First-principles data

When TaRu3 (#221) is calculated with WC, the formation energy from the elements is -0.18 eV/atom.
When ordered LiTe0.5S1.5 (#9) is calculated with hybrid DFT (HSE06), the calculated band gap Eg is 2.04 eV. As measured, LiTe0.5S1.5 (P21/c) has an optical gap of 1.95 eV (at an unstated temperature, from the optical absorption spectrum).
When CsYS2 (#194) is calculated with SevenNet-l3i5 (machine-learned potential), the lowest zone-center optical phonon frequency (negative if imaginary) is 39.20 cm^-1.
We ran r2SCAN-L on Cd2SnPbGe2P2As2 (#1) (+1.6% (100) biaxial strain, out-of-plane dimension fixed) and found that its DOS near EF (about ±0.2 eV) is 0.080 states/eV per atom.
We ran RPA@r2SCAN on Ti4HfC4 (I4/m) and found that its formation energy from the elements is -0.87 eV/atom.
We ran HSE06+BSE on CaWO4 (I41/a) (+1.5% uniaxial strain along [001]) and found that its binding energy of the lowest zero-momentum exciton is 1.529 eV, its E_opt (first bright exciton) is 4.648 eV and its BSE refractive index at 589 nm is 2.012. In experiments on unstrained CaWO4 (scheelite, I41/a), the refractive index is 1.918 (at 589 nm).
When Na2Al2PoTe3 (#42) is calculated with PET-MAD-S 1.6 (machine-learned potential), the formation energy from the elements is -0.78 eV/atom.
When Ca2Rh3Ni (#166) (-2% axial strain in the [1-100] direction) is calculated with r2SCAN+rVV10, the cell volume per atom is 16.6 Å³ per atom.
When Cd5HgSTe5 (#156) is calculated with DFT-PBEsol, the formation energy from the elements is -0.35 eV/atom.
We ran hybrid DFT (HSE06) on 2H-copper aluminum dioxide (+1.6% (10-10) biaxial strain, out-of-plane dimension fixed) and found that its calculated band gap Eg is 3.27 eV.
When ScPt2Pd (#123) is calculated with DFT-PBEsol, the DOS near EF (about ±0.4 eV) is 0.684 states/eV per atom and the frequency of the highest optical mode at Γ in the computed cell is 237.9 cm^-1.
When CaC4Se4 (#141) is calculated with DFT-PBEsol, the lowest zone-center optical phonon frequency (negative if imaginary) is -33.57 cm^-1.